Computed values

When the Cr$_{\mathrm{Mg}}$ defect in trirutile MgBi$_2$O$_6$ (1 out of 4) is calculated with r²SCAN (remark: doubtful: the moment doesn't fit the electron count, so bands are partly filled on this k-mesh), the net spin magnetisation per cell is 3.104 μ_B and the highest spin magnetic moment among all atomic sites is 2.791 μ_B.
We ran PET-OMat-S (machine-learned potential) on the Al$_{\mathrm{Si}}$ defect (site 2 of 2) in Sn$_3$Si$_3$N$_8$ in No. 5 (1 out of 6) and found that its energy of substitution is 0.05 eV.
When ScVO$_4$ in No. 13 is calculated with GGA-PBEsol, the minimum optical phonon frequency ω$_{min}$ at the Γ point (imaginary modes negative) is 82.65 cm^-1.
We ran LDA on BaMg$_3$ in No. 194 and found that its N(E) within ~0.2 eV of E$_F$ is 1.037 states/eV per atom.
We ran r²SCAN on the (110) surface of CoAg3Zn4 in P4/mmm (4.0 Å film) and found that its magnetization M is 0.22 Bohr magnetons per atom.
We ran MGGAC on the Zr$_{\mathrm{Au}}$ defect in A15 Nb$_3$Au (doped with 6.25% zirconium) and found that its N(E) within ~0.4 eV of E$_F$ is 1.099 states/eV per atom.
We ran r²SCAN on HfPdSi in Pnma and found that its unit-cell parameter a is 6.579 Å, its lattice parameter b is 3.861 Å and its c-axis lattice parameter is 7.568 Å. In the lab, it shows a = 6.57, b = 3.874, c = 7.565 Å (diffraction, on the paper's own axes).
When the neutral Sc$_{\mathrm{La}}$ defect in LaScPd$_6$ in No. 123 (32-atom supercell) is calculated with OFR2, the N(E) within ~0.4 eV of E$_F$ is 0.562 states/eV per atom.